DFT results

PBE0 predicts that In2AlGa3As6 in P1, triclinic (using the In2AlGa3P6 cell parameters) has a calculated Eg^dir of 2.570 eV. HSE06 hybrid DFT gives NaGaO2 in I-42d, tetragonal a calculated Eg^dir of 4.532 eV. In the lab, In0.5Ga0.5N (alloy, wurtzite, P63mc) shows a band gap of 1.75 eV (film, 295 K, optical absorption). PBEsol+D3(BJ) gives InGaN2 in R3m, rhombohedral a calculated Eg^dir of 0.267 eV. HISS gives SrGeCl6 in Fm-3m a calculated Eg^dir of 3.780 eV, a G_VRH of 8.87 GPa, a Hill Young's modulus EH of 23.83 GPa, a C11 of 64.46 GPa, a C12 of 5.99 GPa and a C44 of 2.79 GPa.